Calculated properties

Formula & Symmetry & Case & Theory & Atomic volume [Å³ per atom] & expt. \\
\hline
trigonal Te & P3121 & - & LDA & 31 & volume = 33.94 Å³/atom (diffraction) \\
ordered Hf$_{0.8}$Zr$_{0.2}$N & R$\bar{3}$m & under biaxial strain of +3% in the (010) plane & PET-OMAD-S (machine-learned potential) & 12 & - \\
Y2GeSiO7 & Cm & - & r²SCAN+rVV10 & 13 & - \\
ordered Ba$_{0.5}$Ca$_{0.5}$PbO$_{3}$ & P4/mmm & - & MACE-MPA-0 (machine-learned potential) & 16 & - \\
Li6Mn2GeF18 & P321 & - & PBE+U & 11 & - \\
4H-germanium & - & - & MACE-MPA-0 (machine-learned potential) & 24 & Ge (Fd-3m): volume = 22.63 Å³/atom (298 K, diffraction) \\
ordered Mg$_{0.25}$Cd$_{0.125}$Zn$_{0.625}$Se & R3m & under biaxial strain of -2% in the (0001) plane & CHGNet 0.3.0 (machine-learned potential) & 25 & - \\
HgPbTe$_{2}$ & P$\bar{4}$m2 & - & GGA-PBE & 43 & - \\
Zr$_{10}$CrSb$_{5}$ & I422 & uniaxially strained by +1% along [110] & GGA-PBEsol & 21 & - \\
Fe$_{4}$Co$_{3}$Pt & Cmmm & - & EAM (force field) & 11 & - \\
Zn$_{3}$SiTe & Pmmm & - & LDA & 21 & - \\
ordered Sn$_{0.5}$Si$_{0.5}$Ge$_{4}$C & Cm & under biaxial strain of -1.6% in the (010) plane & GFN1-xTB (tight binding) & 20 & - \\